Simulation summary

At the r²SCAN level, germanium at the gallium position (GeGa) in trigonal gallium antimonide (GaSb) (space group P3m1) (1 in 18) shows a lattice parameter a of 4.350 Å, a c lattice constant of 7.117 Å, a ⟨dNN⟩ (dopant site, 4-fold coordination) of 2.705 Å and a ΔV/V (per-atom volumes) of 1.084 %.
According to GGA-PBE, the (11-20) rhombohedral CaGeSi surface (space group R3m) (9.8 Å film) has an ionization potential of 3.25 eV.
According to GGA-PBEsol, orthorhombic Ge3Si7 (space group Imm2) has a Hill shear modulus of 58.21 GPa and a VRH-averaged elastic modulus E of 142.6 GPa.
At the PW91 level, a neutral N vacancy (site 2 of 4) in ZnIn6GeN8 (space group P3m1) (32-atom cell, from the pure elements) (remark: doubtful: it includes the strain energy of another functional's geometry) shows a ΔEf of 2.01 eV.
According to HSE06, the (11-20) layered hexagonal AlN surface (8.3 Å film) has an EA of 2.41 eV. In the lab, AlN (wurtzite, P63mc) shows an electron affinity of 1.9 eV (298 K).
According to rev-vdW-DF2, the (100) orthorhombic SiGe surface (space group Iba2) (10.2 Å film, hydrogen-capped) has an ionization potential of 4.27 eV.
According to optB88-vdW, monoclinic B2NP (space group Cm) has a hole conductivity effective mass (directional harmonic mean) of 0.392 m0.
At the GGA-PBE level, an ultrathin sheet of rhombohedral Sb2Te3 (space group R-3m) (1 layer) shows a calculated band gap Eg of 0.76 eV. Measurements on bulk Sb2Te3 (R-3m) find a band gap of 0.28 eV.
According to rev-vdW-DF2, indium at the silicon position (InSi) (site 5 of 5) in monoclinic GeSi5N8 (space group Pm) (1 in 15) (remark: doubtful: the moment doesn't fit the electron count, so bands are partly filled on this k-mesh) has a net spin magnetisation per cell of 0.560 μ_B and a maximum local spin moment of 0.155 μ_B.
At the r²SCAN level, the (100) surface plane of orthorhombic rubidium oxide (RbO) (space group Immm) (12.5 Å film) shows an average nearest-neighbor distance ⟨dNN⟩ of 2.138 Å, a film thickness (nucleus to nucleus) of 10.40 Å and a minimum distance between any two atoms of 1.516 Å.
According to GGA-PBE, the (001) HfGa2-type TiAl2 surface (18.1 Å film) has an E_vac − EF of 3.99 eV.
At the GGA-PBE level, the (100) surface of Ag3PS4 (space group Pmn21) (3.8 Å film) (remark: doubtful: it includes the strain energy of another functional's geometry) shows a surface energy σ of 0.33 J/m^2.
According to MACE-MPA-0+D3(BJ) (machine-learned potential), Al2TeSe (space group P-6m2) has an average volume per atom of 27.3 Å^3/atom.
At the HSE06 level, rhombohedral zinc sulfide (ZnS) (space group R3m) shows a calculated largest gap near EF of 3.723 eV and a calculated HOMO-LUMO gap of 3.723 eV. In experiments on ZnS (phase not stated), the band gap is 3.54 eV (300 K, direct).
According to r²SCAN, the (110) fluorite-type TiH2 surface (9.3 Å film) has a density of states within about 0.2 eV of the Fermi energy of 0.528 states/eV per atom.
According to optB88-vdW, the (10-10) trigonal Zr3CN2 surface (space group P-3m1) (11.3 Å film) has a density of states within about 0.2 eV of the Fermi energy of 0.337 states/eV per atom.
At the GGA-PBEsol level, orthorhombic indium gallium phosphide (In4GaP5) (space group Imm2) shows a minimum optical phonon frequency ω_min at the Γ point (imaginary modes negative) of 55.78 cm^-1.
According to r²SCAN, orthorhombic titanium vanadium silicide (TiVSi2) (space group Immm) has a density of states within about 0.2 eV of the Fermi energy of 0.550 states/eV per atom and an average vF of 4.628 10⁵ m/s.
At the r²SCAN level, the neutral chlorine vacancy (VCl) in cubic Ca3AsCl3 (space group Pm-3m) (28-atom cell, from the pure elements) shows a ΔEf of 4.90 eV.
According to MACE-MPA-0 (machine-learned potential), the (11-20) surface plane of trigonal hafnium molybdenum carbide (HfMoC) (space group P3m1) (4.7 Å film) has a surface energy σ of 2.53 J/m^2.
According to r²SCAN, Ge4TeSe3 (space group R3m) (remark: doubtful: it relaxed to a cell whose proportions differ from the given one's by over 8%) has a Debye temperature from elastic wave velocities of 218.9 K.
At the GGA-PBE level, a neutral P vacancy (site 2 of 3) in Li3AgBe4P4 (space group I4mm) (24-atom cell) shows an average outward displacement of the defect's nearest neighbors of 0.005 Å and a largest host-atom relaxation distance of 0.218 Å.
According to GGA-PBEsol, WC-type TaC (space group P-6m2) has a lattice parameter a of 3.024 Å, a c lattice constant of 2.855 Å, a density ρ of 14.17 g/cm^3, an average nearest-neighbor distance ⟨dNN⟩ of 2.255 Å and a minimum distance between any two atoms of 2.255 Å. In the lab, TaC (Fm-3m) shows a density of 14.48 g/cm³ (theoretical (fully dense)).
At the HSE06@PBE level, the (100) alpha-CdSO4 surface (13.0 Å film) shows a calculated band gap Eg of 4.90 eV.
According to PET-OMAD-S (machine-learned potential), the (100) surface plane of tetragonal InBi intermetallic (space group P4/nmm) (4.9 Å film) has a surface energy σ of 0.38 J/m^2.
According to GGA-PBEsol, cubic gold cadmium antimonide (AuCdSb) (space group F-43m) has a lattice parameter a of 6.554 Å. As measured, it has a = 6.253 Å (cubic).
According to PBE0@PBE, monoclinic Hf2GeSiO8 (space group C2) has a calculated largest gap near EF of 7.372 eV and a calculated HOMO-LUMO gap of 7.372 eV.
At the GGA-PBE level, a sheet of Hf2ZrS2Se4 shows an EA of 5.08 eV.
According to optB86b-vdW, delta′-Ti2N (space group I41/amd) has a density of states within about 0.2 eV of the Fermi energy of 0.438 states/eV per atom.
According to GGA-PBEsol, monoclinic iron nickel phosphide (FeNiP4) (space group P2/m) has an average volume per atom of 12.9 Å^3/atom.
According to vdW-DF-C09, the (010) surface plane of monoclinic PtPd2Hg intermetallic (space group C2/m) (5.8 Å film) (remark: doubtful: it includes the strain energy of another functional's geometry) has a surface energy σ of 2.07 J/m^2.
At the GGA-PBEsol level, lithium at the copper position (LiCu) in hexagonal CuAl2SiN4 (space group P-6m2) (1 in 4) shows a density of states within about 0.4 eV of the Fermi energy of 0.191 states/eV per atom.